| Crystal | Space group | System | Functional | Calculated direct gap Eg,dir [eV] | experimental value |
|---|---|---|---|---|---|
| ordered Cd0.5Hg0.5S(110) surface | Pmn21 | 14.6-Å-thick slab | r2SCAN | 1.226 | - |
| BiSbTe3 | R3m | - | r2SCAN+rVV10 | 0.223 | - |
| B3AlN4 | P3m1 | - | HSE06@PBE | 6.499 | - |
| α-aluminum oxide(0001) surface | - | 8.7-Å-thick slab | HSE06@PBE | 6.577 | bulk Al2O3 (α, R-3c): band gap 8.8 eV (300 K) |
| 2H-gallium(II) sulfide | - | 2D form, 1-layer | PBE+D3(BJ) | 2.733 | bulk GaS (P63/mmc): smallest direct gap 2.92 eV (modulated reflectance at room temperature) |
| β-zirconium nitride chloride | - | - | HSE06 | 3.259 | smallest direct gap 3.4 eV (at an unstated temperature, by optical absorption) |
| HfSiO4 (hafnium silicate) | I-4m2 | - | HSE06@PBE | 5.779 | - |
| reidite (zirconium silicate) | - | (001) facet, 10.6-Å-thick slab | LDA | 4.069 | - |
| Ga2AlSb3 | C2221 | - | HSE06@PBE | 1.145 | - |
| CdAs(010) surface | Pbca | 3.9-Å-thick slab | HSE06@PBE | 1.599 | - |
| KCl (potassium chloride) | - | slab cut parallel to the (110) plane, thickness: approx. 11 Å | revPBE | 4.744 | - |
| ordered In0.5Al0.5N(010) surface | Cm | 6.6-Å-thick slab | HSE06@PBE | 2.176 | In0.5Al0.5N (alloy, wurtzite, P63mc): optical gap 2.56 eV (film, sputtered on sapphire, degenerate n-type 10^20-10^21 cm-3, Burstein-Moss shifted) |
| NaBH4 | P42/nmc | (001) surface, 8.7 Å film | LDA | 5.957 | - |
| NaGe2N3(110) surface | Cmc21 | 15.1-Å-thick slab | HSE06@PBE | 3.449 | - |
| 3R-MoSe2 | R3m | - | LDA | 1.451 | MoSe2 (P63/mmc): smallest direct gap 1.42 eV (bulk) |
| BeZn2SSe2(11-20) surface | P3m1 | 5.7-Å-thick slab | PBEsol+D3(BJ) | 2.284 | - |
| BiSbSe3 | R3m | 2D form, 1-layer | HSE06+D3(BJ) | 1.473 | - |
| Ba3In2O6(101) surface | I4/mmm | 8.2-Å-thick slab | PBE | 1.229 | - |
| Ba3ZnP2S | P4/mmm | - | HSE06@PBE | 1.513 | - |
| Hg3S2Se(010) surface | Cm | 12.6-Å-thick slab | PBEsol | 0.349 | - |
| ordered RbCsSe1.5S1.5 | Cm | - | LDA | 0.873 | - |
| GaAlSb2 | R3m | - | PBE | 0.454 | - |
| Ag2O | - | (111) film, about 8 Å thick, with S for the outermost O | HSE06@PBE | 2.133 | - |
| SnSb2Te4 | R-3m | 2D form, 2L | rVV10 | 0.340 | - |